First-principles data

SnTiBa<sub>2</sub>O<sub>6</sub> [Fm-3m, #225] was studied in PBE, where its static permittivity equals 37.3.

CSi9 [Cm] (-1.2% uniaxial strain along [001]) was studied in SevenNet-0 (machine-learned potential), where its volume equals 17.9 Å³/atom.

Within PET-MAD-S 1.6 (machine-learned potential), rocksalt scandium mononitride (-2.25% biaxial strain in the (001) plane) (remark: without LO-TO splitting) is found to have a top optical phonon of 431 cm-1. Experiment gives ScN (Fm-3m) a highest zone-centre phonon of 340.7 cm⁻¹ (film, spectroscopic ellipsometry).

trigonal trimagnesium diantimonide was studied in PBEsol, where its bulk modulus equals 45 GPa. Experiment gives Mg3Sb2 (P-3m1) a bulk modulus of 36.4 GPa (resonant ultrasound spectroscopy).

MgGe<sub>2</sub>Sn<sub>3</sub>O<sub>6</sub> [P4mm, #99] (on the lattice of MgCd2Sn3O6) was studied in rev-vdW-DF2, where its mean distance to the nearest neighbour equals 2.201 Å and its mean distance from the Ge site to its 4 nearest neighbours equals 2.197 Å.

Within PBEsol+D3(BJ), GaInN<sub>2</sub> [P3m1, #156] (remark: without LO-TO splitting) is found to have a top optical phonon of 665 cm-1.

MnBe<sub>3</sub>NaF<sub>9</sub> [P-6c2, #188] was studied in PBE+U, where its lattice constant a equals 6.507 Å and its lattice constant c equals 9.847 Å.

Within r²SCAN, gamma-MoC [P-6m2] (+2.25% shear strain between [1-100] and [11-20]) is found to have a lowest optical phonon at the zone centre (negative if imaginary) of 509.2 cm⁻¹.

Within PBE+D3(BJ), AuSbAsCl [P3m1, #156] (at 4 GPa) is found to have a change in volume of -6.678 %.

SnTiCd<sub>2</sub>O<sub>6</sub> [R3, #146] (+2% biaxial strain in the (0001) plane) was studied in PBEsol, where its lattice constant a equals 5.488 Å, its lattice constant c equals 14.57 Å, its density equals 6.387 g/cm³, its mean distance to the nearest neighbour equals 2.041 Å, its shortest distance from Ti to its first shell of neighbours equals 1.922 Å and its longest distance from Ti to its first shell of neighbours equals 2.088 Å.

Within vdW-DF2, WMoO2S2 [P-6m2] is found to have a bulk modulus of 69 GPa.

Within r²SCAN, Pb<sub>2</sub>MgTeO<sub>6</sub> [Fm-3m, #225] (+1.5% biaxial strain in the (001) plane, other dimensions held) is found to have a lowest optical phonon at the zone centre (negative if imaginary) of -112.0 cm⁻¹.

Within PBEsol, AuCu3-type YSn3 [Pm-3m] (-3.6% uniaxial strain along [111]) is found to have a lattice constant a of 4.629 Å, a density of 7.461 g/cm³, a mean distance to the nearest neighbour of 3.220 Å, a shortest distance from Y to its first shell of neighbours of 3.220 Å, a longest distance from Y to its first shell of neighbours of 3.326 Å and a mean transverse strain of 1.244 %. When unstrained YSn3 (Pm-3m) is measured, a = 4.667 Å (experimental value quoted from Kawashima et al.).

Co2Pd11Al5 [C2/m] was studied in PBE, where its largest spin moment on one atom equals 1.500 μB.

Na2In2O3Se [Imm2] was studied in PBE (remark: doubtful: the gap is so narrow that the bands may be inverted), where its hole mass (harmonic mean over directions) equals 3.284 m_e.

Within revTPSS, VPt<sub>4</sub>Si<sub>3</sub> [Pm, #6] is found to have a density of states within about 0.2 eV of the Fermi level of 0.490 states/eV per atom, a spin polarisation near the Fermi level of 14.55 % and a largest spin moment on one atom of 1.589 μB.

SnVSe<sub>4</sub> [P-3m1, #164] was studied in PBE+D3(BJ), where its net moment equals 0.18 μB/atom.

Sn2Ge3Te5 [C2/m] was studied in MACE-MPA-0 (machine-learned potential), where its volume equals 29.2 Å³/atom.

Within PBE, Pb5S2Se3 [R-3m] is found to have an energy of formation of -0.56 eV/atom.

Within LDA, WMo3N4 [P-6m2] is found to have a volume of 9.7 Å³/atom.

ZrSSe [P3m1, #156] was studied in PBE+D3(BJ), where its bulk modulus equals 37 GPa.

Within CHGNet 0.3.0+D3(BJ) (machine-learned potential), Cu3AgBr4 [P-43m] (+2% biaxial strain in the (001) plane) is found to have an energy relative to the unstrained cell of 0.072 meV/atom and a mean in-plane stress, positive in tension of 0.017 GPa.

antiperovskite PdMn<sub>3</sub>N [Pm-3m, #221] (spins ferromagnetic) was studied in PBE, where its net moment equals 1.87 μB/atom.

SrBaLi<sub>2</sub>H<sub>6</sub> [P4/mmm, #123] was studied in PBEsol, where its density equals 3.537 g/cm³, its mean distance to the nearest neighbour equals 2.067 Å, its lattice constant a equals 3.856 Å, its lattice constant c equals 7.731 Å and its mean distance from the H site to its 2 nearest neighbours equals 1.930 Å.

L21 InCu<sub>2</sub>La was studied in WC (remark: without LO-TO splitting), where its top optical phonon equals 170 cm-1.

Co<sub>3</sub>IrGeSi<sub>3</sub> [R3, #146] (+1% uniaxial strain along [11-20]) was studied in PBEsol, where its calculated band gap equals 0.00 eV.

GeSiO4 [C2221] (on the lattice of SnSiO4) was studied in PBE, where its hole mass (harmonic mean over directions) equals 2.282 m_e and its highest zone-centre vibration of the computed cell equals 1098 cm⁻¹.

Ga<sub>2</sub>LuLaO<sub>6</sub> [P4/mmm, #123] was studied in PBE, where its bulk modulus equals 181 GPa.

MgGeN2 [R-3m] was studied in PET-OMat-S (machine-learned potential), where its lowest optical phonon at the zone centre (negative if imaginary) equals 204.1 cm⁻¹.

Within HSE06@PBE, zincblende aluminium antimonide (+3% biaxial strain in the (110) plane, other dimensions held) is found to have a calculated band gap of 1.32 eV. Experimentally, unstrained AlSb (sphalerite, F-43m) has a band gap of 1.6 eV (298 K).

Within PET-OMat-S (machine-learned potential), PbMg<sub>7</sub>Se<sub>6</sub>Te<sub>2</sub> [Amm2, #38] (remark: without LO-TO splitting) is found to have a top optical phonon of 294 cm-1.

Within PBE, LaLuO3 [R-3c] is found to have a lattice constant a of 5.962 Å, a lattice constant c of 14.44 Å, a density of 8.111 g/cm³ and a mean distance to the nearest neighbour of 2.225 Å.